compound; symmetry; case; theory; remark; result; observed
NaYbS2; R-3m; -; vdW-DF-cx; -; Yb spin magnetic moment m_s 0.50 μB; -
B2 YMg; Pm-3m; -; MS2; -; incompressibility 46 GPa; bulk modulus = 42 GPa (Voigt average from measured stiffnesses)
orthorhombic Bi2I4O13; P212121; -; DFT (PBE); -; mean atomic volume 16.9 Å3/atom; volume = 15.62 Å³/atom (163 K, diffraction)
L21 SnCuRh2; -; -; revPBE+D3; -; mean atomic volume 14.2 Å3/atom; volume = 14.51 Å³/atom (diffraction)
hexagonal Co3V; P63/mmc; -; HSE06 hybrid DFT; -; formation energy from the elements -0.03 eV per atom; -
ZrSnS3; Pnma; -; revPBE; "it relaxed far from the starting structure; the highest of several in any direction"; ω_LO(Γ) 317 cm⁻¹; -
Tl3AsS4; Pnma; -; DFT (PBEsol); -; "unit-cell parameter a 8.833 Å; cell parameter along the b axis 10.671 Å"; a = 8.894, b = 10.855, c = 9.079 Å (diffraction, on the paper's own axes)
Heusler Rh2MnGe; Fm-3m; -; r2SCAN+D4; -; "Rh spin magnetic moment m_s 0.55 μB; Mn spin magnetic moment m_s 3.86 μB"; -
MnWO4; P2/c; -; r2SCAN+U; -; formation energy from the elements -2.25 eV per atom; formation enthalpy = -312 kcal/mol (huebnerite, 298 K)
spinel WAg2O4; -; -; revTPSS; -; formation energy from the elements -1.11 eV per atom; WAg2O4 (phase not stated): formation enthalpy = -221.2 kcal/mol (298 K)
GdScO3; Pnma; on the r2SCAN structure; TASK; -; computed lowest direct bandgap 5.38 eV; -
trigonal PtSe2; P-3m1; -; vdW-DF3-opt2; -; formation energy from the elements -0.39 eV per atom; -
tetragonal Pt2Si; I4/mmm; -; BEEF-vdW; -; "unit-cell parameter a 3.990 Å; length of lattice vector c 6.027 Å"; a = 3.948, c = 5.963 Å (diffraction)
calciotantite (Ta4CaO11); -; -; r2SCAN meta-GGA; of the electrons alone, at long wavelengths; "refraction index 2.18; double refraction 0.0569"; -
cubic PbF2; -; -; SCAN; -; "longitudinal acoustic velocity (v_L) 3.81 km/s; speed of sound (shear) 1.79 km/s; Debye temperature (Θ_D) 232 K"; longitudinal speed of sound = 3.43 km/s (fluorite, polycrystal), transverse speed of sound = 1.717 km/s (fluorite, 300 K, Hill average of single-crystal elastic constants, ultrasonic pulse), Debye temperature = 218 K (β)
KLuW2O8; C2/c; -; r2SCAN+D3; the highest of several in any direction; ω_LO(Γ) 949 cm⁻¹; -
CaNb2O6; Pbcn; -; BLYP; -; high-frequency relative permittivity 4.55; -
CsCl-type CoHf; -; -; HSE06+D3; -; formation energy from the elements -0.52 eV per atom; formation enthalpy = -85.7 kJ/mol, or -0.444 eV per atom (by direct synthesis calorimetry)
monoclinic H4B2O4; P21/c; -; r2SCAN+D3; -; mean atomic volume 8.6 Å3/atom; volume = 8.98 Å³/atom (273 K, diffraction)
tetragonal AgTi2; I4/mmm; -; optB88-vdW; -; "unit-cell parameter a 2.924 Å; length of lattice vector c 12.016 Å"; a = 2.95 Å (MoSi2 type (C11b))
tetragonal Cr5Ge3; I4/mcm; -; MS2; -; "unit-cell parameter a 9.377 Å; length of lattice vector c 4.752 Å"; a = 9.413, c = 4.78 Å (Cr5Si3 type)
spinel Fe2MnO4; -; -; vdW-DF3-opt2; -; computed energy band gap 0.00 eV; Fe2MnO4 (Fd-3m): optical gap = 1.5 eV (nanostructure, 6 nm, diffuse reflectance)
MnP-type PtGe; -; -; OFR2; -; "unit-cell parameter a 5.753 Å; cell parameter along the b axis 3.706 Å; length of lattice vector c 6.085 Å"; a = 5.75, b = 3.72, c = 6.11 Å (powder, X-ray diffraction, on the paper's own axes)
2-MnP4; -; -; B3LYP; -; "unit-cell parameter a 5.161 Å; cell parameter along the b axis 5.892 Å; length of lattice vector c 5.929 Å; lattice angle α 107.25 °; β angle 115.98 °; unit-cell parameter γ 93.55 °"; a = 5.861, b = 5.104, c = 5.836 Å (diffraction, on the paper's own axes)